r2SCAN gives Sc$_{3}$Co$_{2}$Si$_{3}$ in Cmcm a cell volume per atom of 15.6 Å^3/atom.
r2SCAN predicts that Rh$_{2}$CoSn in I4/mmm has an enthalpy of formation of -0.26 eV atom⁻¹.
r2SCAN+rVV10 gives RuOF3 in P42/mnm a D$_{calc}$ of 4.71 g cm⁻³, a formation energy with respect to competing phases of 48 meV atom⁻¹ and an E$_{coh}$ of 4.12 eV atom⁻¹.
r2SCAN+rVV10 gives Mn$_{2}$FeOF$_{5}$ in Cm a cell volume per atom of 11.6 Å^3/atom.
r2SCAN predicts that SbOF in Pnma has a cell volume per atom of 19.1 Å^3/atom. In the lab, it shows a volume of 16.62 Å³/atom (diffraction).
r2SCAN+U predicts that Ba3MnNbO7 in I4mm has a D$_{calc}$ of 6.22 g cm⁻³, a formation energy with respect to competing phases of 35 meV atom⁻¹ and a DOS at E$_{F}$ of 0.17 per eV per atom.
r2SCAN predicts that VCrB4 in P6/mmm has a cell volume per atom of 7.9 Å^3/atom.
PBE gives Y$_{2}$NCl$_{3}$ in C2/m a D$_{calc}$ of 3.28 g cm⁻³, a formation energy with respect to competing phases of -29 meV atom⁻¹ and an E$_{coh}$ of 5.16 eV atom⁻¹.
r2SCAN gives Cs$_{3}$Au$_{3}$Sb$_{2}$ in Cmme a D$_{calc}$ of 6.35 g cm⁻³, a formation energy with respect to competing phases of 28 meV atom⁻¹ and an E$_{coh}$ of 2.73 eV atom⁻¹.
GW (G0W0 from r2SCAN) predicts that BeCO3 in Pma2 (start: r²SCAN) has a calculated band gap of 9.97 eV.
r2SCAN gives U$_{3}$Ni$_{2}$P$_{2}$ in C2/m an enthalpy of formation of -0.72 eV atom⁻¹.
r2SCAN+rVV10 gives TlCoMn$_{3}$O$_{8}$ in R3m (remark: the magnetic order is undecided) a maximum local moment m$_{max}$ of 2.52 μB, a J$_{s}$ of 0.19 T and an energy change from FM to the most stable non-FM ordering of 0.0 meV per magnetic atom.